According to r2SCAN meta-GGA, HgZnTe2 (P3m1) has a lattice constant a of 4.467 Å, a lattice constant c of 14.80 Å, a density of 6.767 g/cm³, a mean distance to the nearest neighbour of 2.719 Å, a shortest distance from Hg to its first shell of neighbours of 2.806 Å and a longest distance from Hg to its first shell of neighbours of 2.821 Å.
At the r2SCAN meta-GGA level, Ge5SSe3Te (R3m) shows a lattice constant a of 3.945 Å, a lattice constant c of 53.48 Å, a density of 5.249 g/cm³, a mean distance to the nearest neighbour of 2.642 Å, a shortest distance from Te to its first shell of neighbours of 2.757 Å and a longest distance from Te to its first shell of neighbours of 3.269 Å.
At the HSE06 hybrid DFT level, RbK2ReO4 (I-4) (+0.8% biaxial strain in the (001) plane) shows a lattice constant a of 6.326 Å, a lattice constant c of 7.976 Å, a density of 4.306 g/cm³, a mean distance to the nearest neighbour of 2.169 Å, a shortest distance from Re to its first shell of neighbours of 1.810 Å and a longest distance from Re to its first shell of neighbours of 1.810 Å.
At the HSE06 hybrid DFT level, KCuH2 (I-42d) shows a lattice constant a of 5.392 Å, a lattice constant c of 7.563 Å, a density of 3.162 g/cm³ and a mean distance to the nearest neighbour of 1.978 Å.
At the r2SCAN meta-GGA level, Y2SrF8 (C2/m) ([001] axis strained uniaxially by -0.5%) shows a lattice constant a of 6.896 Å, a lattice constant b of 10.25 Å, a lattice constant c of 4.183 Å, a density of 4.789 g/cm³, a mean distance to the nearest neighbour of 2.277 Å and a shortest distance from Sr to its first shell of neighbours of 2.532 Å.
Measurements on unstrained SnS2 (berndtite-4H, P63mc) find a = 3.65, c = 11.8 Å. Measurements on unstrained SnS2 (α) find a density of 4.5 g/cm³. At the r²SCAN+D3(BJ) level, 4H-SnS2 (P63mc) (-1.2% uniaxial strain along [11-20]) shows a lattice constant a of 3.655 Å, a lattice constant c of 11.94 Å, a density of 4.428 g/cm³, a mean distance to the nearest neighbour of 2.558 Å, a shortest distance from S to its first shell of neighbours of 2.558 Å and a longest distance from S to its first shell of neighbours of 2.576 Å.
In experiments on ZnBaO2 (P3121), a = 5.927 Å (hexagonal, distorted low-quartz type). At the r2SCAN meta-GGA level, ZnBaO2 (P3121) shows a lattice constant a of 5.880 Å, a lattice constant c of 6.729 Å, a density of 5.803 g/cm³, a mean distance to the nearest neighbour of 2.105 Å, a shortest distance from Zn to its first shell of neighbours of 1.920 Å and a longest distance from Zn to its first shell of neighbours of 2.024 Å.
According to r2SCAN meta-GGA, Ga8N5P3 (P3m1) has a lattice constant a of 3.430 Å, a lattice constant c of 22.58 Å, a density of 5.203 g/cm³ and a mean distance to the nearest neighbour of 2.045 Å.
Experiment gives In2O3 (Pbcn) a = 7.929, b = 5.482, c = 5.59 Å (powder, on the paper's own axes). Experiment gives In2O3 (cubic, Ia-3) a density of 7.18 g/cm³ (298 K). According to r2SCAN meta-GGA, Rh2O3(II)-type In2O3 has a lattice constant a of 7.974 Å, a lattice constant b of 5.516 Å, a lattice constant c of 5.611 Å, a density of 7.471 g/cm³ and a mean distance to the nearest neighbour of 2.142 Å.
At the r2SCAN meta-GGA level, Mg2STe (P3m1) shows a lattice constant a of 4.286 Å, a lattice constant c of 6.975 Å, a density of 3.117 g/cm³, a mean distance to the nearest neighbour of 2.537 Å and a shortest distance from Mg to another atom of 2.441 Å.
According to r2SCAN meta-GGA, PNO (I212121) (-1.6% uniaxial strain along [100]) has a lattice constant a of 4.375 Å, a lattice constant b of 4.747 Å, a lattice constant c of 7.071 Å, a density of 2.759 g/cm³, a mean distance to the nearest neighbour of 1.574 Å and a shortest distance from P to its first shell of neighbours of 1.564 Å.
According to r2SCAN meta-GGA, In2Ga2AlSb5 (R3m) has a lattice constant a of 4.463 Å, a lattice constant c of 54.77 Å, a density of 5.299 g/cm³ and a mean distance to the nearest neighbour of 2.695 Å.
At the r2SCAN meta-GGA level, ZnCdSSe (Pmm2) shows a lattice constant a of 4.029 Å, a lattice constant b of 4.079 Å, a lattice constant c of 5.830 Å, a density of 5.006 g/cm³, a mean distance to the nearest neighbour of 2.436 Å and a shortest distance from Se to its first shell of neighbours of 2.457 Å.
According to DFT (PBEsol), Hf6Nb2CrIn3 (Cmmm) has a lattice constant a of 4.846 Å, a lattice constant b of 14.52 Å, a lattice constant c of 6.723 Å, a density of 11.60 g/cm³ and a mean distance to the nearest neighbour of 2.873 Å.
As measured, unstrained Ru2SrO6 (P-31m) has a = 5.201, c = 5.23 Å (293 K, X-ray powder diffraction). According to r2SCAN meta-GGA, Ru2SrO6 (P-31m) ((0001) plane strained biaxially by -3%) has a lattice constant a of 5.100 Å, a lattice constant c of 5.344 Å, a density of 5.321 g/cm³, a mean distance to the nearest neighbour of 1.983 Å, a shortest distance from O to its first shell of neighbours of 1.917 Å and a longest distance from O to its first shell of neighbours of 1.917 Å.
In experiments on C5H3ClN2O2 (P1), a = 3.76, b = 5.864, c = 7.019 Å (single crystal, 100 K, single-crystal X-ray diffraction, on the paper's own axes). At the r²SCAN+D3(BJ) level, C5H3ClN2O2 (P1) (remark: doubtful) shows a lattice constant a of 3.710 Å.